First-principles data

Crystal	Symmetry	Case	Theory	Remark	Result	experiment
3R-CuRhO2	-	+1.5% biaxial strain in the (0001) plane	PBEsol	doubtful	static dielectric constant κ 13.1	-
wurtzite BP	P63mc	-	PBE	-	calculated energy gap 1.08 eV	BP (F-43m): band gap 2.0 eV (298 K)
ordered Ge0.5Sn2.5N4	Pm	+3% biaxial strain in the (001) plane	PBE	-	volume 16.7 Å^3/atom	-
B2 NiAl	-	+1.5% biaxial strain in the (001) plane	PBEsol	-	volume 11.8 Å^3/atom	unstrained NiAl (Pm-3m): volume 11.96 Å³/atom (diffraction)
Sc3BAlN5	Cm	-	PBEsol	-	transverse wave speed c_T in a polycrystalline solid 4.931 km s⁻¹; Debye temperature from elastic wave velocities 751.3 K	-
Ba2PbP2	Cmc21	-	PBE0@PBE	-	calculated energy gap 1.21 eV	-
ordered Sn0.5Ge0.25Si0.25Te2	Pmmm	-	PBE	-	formation energy per atom 0.19 eV atom⁻¹	-
ordered Sc0.5Al0.5N	P4/mmm	+1.6% biaxial strain in the (110) plane	WC	-	calculated lowest direct band-gap energy E_dir 0.617 eV	-
TiSnS3Se	P3m1	-	rVV10	without LO-TO splitting	highest-frequency Γ mode without LO–TO splitting 343 cm^-1	-
Cd3S2Te	C2/m	-	PBE	-	DOS within ~0.4 eV of E_F 0.140 states/eV per atom	-
Rb2PtCl4	P4/mmm	+3% uniaxial strain along [110], other dimensions held	MACE-MPA-0+D3(BJ) (machine-learned potential)	-	strain energy E_s 1.900 meV per atom; longitudinal stress in uniaxial tension (+) or compression (−) 0.611 GPa	-
α-Fe	-	-2.4% uniaxial strain along [001]	PBE	-	DOS within ~0.2 eV of E_F 0.928 states/eV per atom; average Fermi velocity 4.226 10⁵ m/s; spin polarization near E_F 44.46 %; max. atomic spin moment m_s 2.114 μ_B	unstrained Fe (Im-3m): ordered moment 2.18 μB (for Fe, spin moment, 3d plus 4s, neutron diffraction)